First-principles data

crystal & space group & system & method & remark & result & measured \\
\hline
cubic Laves phase YRh$_{2}$ & - & - & PBEsol & - & intrinsic (phonon-limited) resistivity along the easy transport direction at 300 K 24.61 μΩ·cm; maximum-to-minimum directional resistivity ratio 1.00; phonon-limited electrical resistivity at 77 K from the Ziman formula 4.12 μΩ·cm; phonon-limited (1/ρ)(dρ/dT) at T = 300 K 0.36 % per K; electron mean free time in the Drude model at 300 K 15.4 fs; plasma frequency (PBEsol) 3.59 eV & - \\
stannite CuZn$_{2}$GaS$_{4}$ & - & - & r2SCAN & - & volume per atom 19.1 A^3/atom & volume = 19.03 Å³/atom (299 K, diffraction) \\
monoclinic F8 Si1 Sn2 & C2, no. 5 & - & r²SCAN+rVV10 & - & ρ 4.63 g/cc; formation energy ΔE$_{cp}$ relative to the most competing phases -10 meV atom⁻¹; energy of cohesion 4.60 eV per atom & - \\
Li2Pd & P6/mmm & - & r2SCAN & - & volume per atom 13.8 A^3/atom & volume = 14.02 Å³/atom (diffraction) \\
orthorhombic As1 Hf1 Ni1 & Pnma, no. 62 & - & PBE & - & net magnetization 0.00 μ_B/atom & - \\
orthorhombic Al1 C1 Li1 & Pnma, no. 62 & - & r2SCAN & - & volume per atom 10.0 A^3/atom & - \\
orthorhombic Ge1 Mg1 Th1 & Pnma, no. 62 & - & r2SCAN & - & ρ 7.66 g/cc; formation energy ΔE$_{cp}$ relative to the most competing phases 89 meV atom⁻¹; energy of cohesion 4.40 eV per atom; DOS(E$_{F}$) 0.36 per eV per atom & - \\
ScHfI6 & R-3 & - & r²SCAN+rVV10 & - & volume per atom 40.5 A^3/atom & - \\
Cs3ScGe3Cl12 & R3m & - & r²SCAN+rVV10 & - & static ε$_{r}$ 11.8 & - \\
trigonal Be4 Na1 P3 & P$\bar{3}$m1, no. 164 & - & r²SCAN, of the electrons alone, at long wavelengths & - & linear birefringence 0.312; RI 2.786 & - \\
CaMgAsI & P-3m1 & temperature: 300, carriers: holes, doping: 19 & phonons at Γ and the response to a field (r²SCAN+rVV10) & - & static permittivity entered in the AMSET transport calculation 8.7; effective polar optical phonon energy ħω_po 31 meV & - \\
rhombohedral Bi3 Sc1 & R$\bar{3}$m, no. 166 & - & HSE06 with spin-orbit coupling & - & HSE06+SOC band gap 0.00 eV & - \\
LuCuO2 & R-3m & - & r2SCAN & - & static ε$_{r}$ 10.5 & - \\
rhombohedral C1 Mg2 N4 V3 & R$\bar{3}$m, no. 166 & - & r2SCAN & - & incompressibility 247 GPa & - \\
Cu2SiSe3 & Imm2 & - & HSE06 & - & net magnetization 0.00 μ_B/atom & - \\
orthorhombic Co1 F4 Li1 & Cmmm, no. 65 & - & PBEsol & - & ΔE$_{f}$ -2.16 eV per atom & - \\
hexagonal Ni1 Sb1 Sr1 & P$\bar{6}$m2, no. 187 & compare: mixture & RPBE & - & RPBE equilibrium volume 26.67 A^3/atom; RPBE formation energy -0.627 eV per atom & - \\
Li2BeF4 & Pnma & - & r²SCAN, of the electrons alone, at long wavelengths & - & linear birefringence 0.009; RI 1.386 & Li2BeF4 (rhombohedral, R-3): size of the birefringence = 0.006, refractive index = 1.3 \\
tetragonal Cu1 Ga1 Ge1 Pt4 & P4/mmm, no. 123 & - & r2SCAN & - & ΔE$_{f}$ -0.48 eV per atom & - \\
hexagonal P2 Te1 Zr3 & P6$_{3}$/mmc, no. 194 & wavelength: 633, thickness: 10 & PBEsol & - & lowest plasma energy ħω_p over all polarisations 2.94 eV; ω$_{p}$,mid/ω$_{p}$,max (principal values) 0.76; R(633 nm) 65 %; negative of the ratio of the real to the imaginary part of the permittivity at 633 nm 0.73; L* 78; a* (+ red, − green) 7 & - \\
orthorhombic Br2 In1 Na1 & Cmcm, no. 63 & - & HSE06 & - & calculated smallest direct gap 1.91 eV & - \\
Mg2Ir5B2As & P4/mbm & - & r2SCAN & - & volume per atom 13.1 A^3/atom & - \\
trigonal B1 O5 Si1 Sm1 & P3$_{1}$, no. 144 & - & r2SCAN & without LO-TO splitting & highest-frequency Γ mode without LO–TO splitting 1161 cm^-1 & - \\
orthorhombic O7 Tl2 W2 & Amm2, no. 38 & - & r²SCAN+rVV10 & - & static ε$_{r}$ 36.6 & - \\
rhombohedral PbSnO$_{3}$ (lead metastannate) & R3c, no. 161 & - & PBEsol & - & net magnetization 0.00 μ_B/atom & - \\
tetragonal Al1 Ir3 Sc2 Zr4 & P4/mbm, no. 127 & - & r2SCAN & - & volume per atom 20.0 A^3/atom & - \\
cubic antiperovskite Rb$_{3}$OBr & - & start: r²SCAN & GW (G0W0@r²SCAN) & - & calculated energy band gap 2.37 eV & - \\
hexagonal Al2 La1 Rh3 & P6/mmm, no. 191 & - & PBEsol & - & volume per atom 17.1 A^3/atom & - \\
cubic Ge3 Mg3 O12 Sc2 & Ia$\bar{3}$d, no. 230 & - & r2SCAN & - & net magnetization 0.00 μ_B/atom & - \\
monoclinic Cd1 Ga1 P1 S1 & Cc, no. 9 & - & HSE06 & - & volume per atom 22.8 A^3/atom & - \\
NaMnP & P4/nmm & - & HSE06 & - & calculated smallest direct gap 2.12 eV & - \\
monoclinic Br8 Ga2 Mg1 & C2/m, no. 12 & - & r²SCAN+rVV10 & - & ΔE$_{f}$ -1.13 eV per atom & - \\